C3H11AlOSi (C2/c): theory against experiment

### Volume
| source | value | notes |
|---|---|---|
| r2SCAN+rVV10 | 10.07 Å³/atom | calculated |
| lab | 10.78 Å³/atom | diffraction |